First-principles data

FeRh3Al2 [P4/mmm, No. 123], uniaxially strained by -1.5% along [100] / r²SCAN / volume per atom 13.2 Å^3/atom
4H-Cu [P63/mmc] / LDA / volume per atom 10.9 Å^3/atom [experiment: Cu (Fm-3m): volume = 11.49 Å³/atom (180 K, diffraction)]
LiHf2N3 [P-3m1, No. 164] / LDA / volume per atom 11.1 Å^3/atom
SrLi2Al3 [P6/mmm, No. 191] / GGA-PBEsol / volume per atom 20.0 Å^3/atom
ScAgTe2 [R3m] / r²SCAN+D3(BJ) / volume per atom 28.7 Å^3/atom
CaCd2Zn2Te5 [R3m, No. 160], uniaxially strained by -0.75% along [0001] / r²SCAN+rVV10 / volume per atom 33.3 Å^3/atom
Ta4AlSi [I422, No. 97] / LDA / volume per atom 16.0 Å^3/atom
ilmenite-type ZnSiO3 / BEEF-vdW / volume per atom 9.4 Å^3/atom [experiment: ZnSiO3 (C2/c): volume = 11.05 Å³/atom (diffraction)]
SnSi2 [I-4m2, No. 119], under an applied pressure of 6 GPa / r²SCAN / volume per atom 22.9 Å^3/atom
PtZn2Al [P63/mmc, No. 194] / r²SCAN / volume per atom 15.4 Å^3/atom
Ag5Al3 [P4/mmm, No. 123] / GGA-PBEsol / volume per atom 16.0 Å^3/atom
AgBSe2 [C2/m, No. 12] / GGA-PBEsol / volume per atom 19.6 Å^3/atom
MgAg2Cu [I4/mmm, No. 139] / LDA / volume per atom 15.0 Å^3/atom
Cs2PbCl2At2 [I4/mmm, No. 139], under an applied pressure of 6 GPa / LDA / volume per atom 34.0 Å^3/atom
ZnTiF6 [Fm-3m, No. 225] / HISS / volume per atom 14.6 Å^3/atom
Li3Tl [Fm-3m, No. 225] / SOGGA / volume per atom 17.7 Å^3/atom [experiment: volume = 18.55 Å³/atom (diffraction)]
Sr2PtPd3 [R-3m] / OFR2 / volume per atom 19.7 Å^3/atom
La2Pt3Si [Pmm2, No. 25] / N12 / volume per atom 21.4 Å^3/atom
ScGaSe2O6F2 [Pm, No. 6] / r²SCAN / volume per atom 13.5 Å^3/atom
InSbGeSe4 [R3m, No. 160] / vdW-DF2 / volume per atom 29.4 Å^3/atom
SnGe5 [Imm2], +3% biaxial strain in the (010) plane / PET-MAD-S 1.6 (machine-learned potential) / volume per atom 26.0 Å^3/atom
Se [C2221] / r²SCAN+D3(BJ) / volume per atom 29.5 Å^3/atom [experiment: Se (P21/c): volume = 29.81 Å³/atom (299 K, diffraction)]
K6O2S [P-31m, No. 162] / LDA / volume per atom 28.2 Å^3/atom
HfZrTiTe3S3 [P1, No. 1] / rVV10 / volume per atom 26.8 Å^3/atom
Zr2Cu2GeSiAs2 [P-4m2, No. 115] / r²SCAN+D3(BJ) / volume per atom 16.1 Å^3/atom
BeTe [F-43m, No. 216] / SevenNet-0+D3(BJ) (machine-learned potential) / volume per atom 21.8 Å^3/atom
La2Ir2Ni [Immm, No. 71], (001)-plane biaxial strain: +3% / r²SCAN / volume per atom 21.7 Å^3/atom
MgLaNi2P2 [P-3m1, No. 164] / GGA-PBEsol / volume per atom 15.6 Å^3/atom
KTlH2I4 [I422, No. 97] / B3LYP / volume per atom 38.6 Å^3/atom
osbornite (TiN), (111)-plane biaxial strain: -2% / GGA-PBEsol / volume per atom 9.1 Å^3/atom [experiment: unstrained TiN (Fm-3m): volume = 9.51 Å³/atom (diffraction)]
L21 HfNi2Ga / MS-B86bl / volume per atom 13.6 Å^3/atom [experiment: volume = 13.81 Å³/atom (diffraction)]
ordered Si0.5Ge0.125Sn0.375 [R3m, No. 160] / HSE / volume per atom 25.5 Å^3/atom